DFT results

ordered Sn0.5Si0.5O2 (space group P2_1)
functional: PBEsol0
calculated band gap: 4.9 eV

PbFCl-type SrFI
functional: PBE+D3(BJ)
lattice constant a: 4.243 Å
lattice constant c: 8.751 Å
density: 4.922 g/cm³
mean distance to the nearest neighbour: 2.811 Å
mean spacing of the layers: 8.751 Å
measured: a = 4.253 Å

AlInO3 (space group R3c), Si replacing Al, 1 in 8
functional: PBE
lattice constant a: 5.207 Å
lattice constant c: 13.44 Å
mean distance from the doped site to its 6 nearest neighbours: 1.849 Å
change in volume per atom: -0.192 %

GaAlIn2Se2Te2, two-dimensional crystal
functional: PBE
remark: doubtful: the cell and its end members may not have kept one structure
energy of mixing from InGaSeTe and InAlSeTe as such sheets: -3.974 meV/atom

nickel aluminate (NiAl2O4) (space group Fddd)
functional: PBE
remark: doubtful
density of states within about 0.4 eV of the Fermi level: 0.416 states/eV per atom
spin polarisation near the Fermi level: -99.98 %

(001) AuNi surface (space group C2/m), 8.6 Å film
functional: PBEsol
surface energy: 1.6 J/m²

delta-Ni2Al3, neutral vacant Ni site, 30-atom cell, Ni-rich
functional: PBE
defect formation energy: 2.0 eV

thenardite (Na2SO4) (space group Fddd), (001) surface, 15.6 Å film
functional: PBE
ionization potential: 7.0 eV